DFT results

LAK gives W2Mo3N5 in P-6m2 a DOS within ~0.4 eV of EF of 0.534 states/eV per atom.
LDA predicts that TiBrCl(100) in P4/nmm (thickness t = 11.0 Å) has an avg. NN distance rNN of 2.533 angstrom, a height difference between the highest and lowest nuclei in the film of 10.25 angstrom and a shortest interatomic distance of 2.409 angstrom.
PBEsol predicts that a substitutional Al impurity at the Zn site (site 2 of 3) in GaZn₅ in P-6m2 (with 5% aluminum) has a DOS within ~0.4 eV of EF of 0.283 states/eV per atom.
PET-MAD-S 1.6 (machine-learned potential) gives WGeSi(010) in Cmmm (thickness t = 16.2 Å) an E_surf of 1.6 J/m².
r2SCAN predicts that Cd₄Se₂STe in Pmm2 has a lattice parameter a of 4.372 angstrom, a lattice parameter b of 8.761 angstrom and a lattice constant c of 6.145 angstrom.
PBEsol gives a neutral In vacancy defect in rock-salt InP (32-atom supercell, In-rich conditions) an energy of formation of 2.0 eV.
PET-MAD-S 1.6 (machine-learned potential) predicts that a neutral Ti vacancy in ZrTiHf2C2N2 in P4/mmm (32-atom cell, from the pure elements) has an energy of formation of 4.3 eV.
PBE0@PBE predicts that clinopyroxene MgGeO₃ has a calculated lowest direct bandgap of 5.425 eV. When MgGeO3 (Pbca) is measured, the optical gap is 5.68 eV (polycrystal, 295 K, diffuse reflectance).
PBEsol predicts that Ti₄ZrN₅(100) in C2/m (thickness t = 17.5 Å) has a DOS within ~0.2 eV of EF of 0.397 states/eV per atom.
PBEsol predicts that Al₂In₃P₃As₂(010) in Cm (thickness t = 6.1 Å) has an E_vac − E_VBM of 5.3 eV.
PBEsol gives a substitutional P impurity at the Ge site (site 2 of 2) in Si₄CGe₃ in Amm2 (1-in-12 replacement) a DOS within ~0.4 eV of EF of 0.142 states/eV per atom.
PBE predicts that a substitutional B impurity at the Si site in low cristobalite (SiO₂) (1-in-8 replacement) has a net spin magnetization integrated over the cell of 1 μB and a max. atomic spin moment ms of 0.241 μB.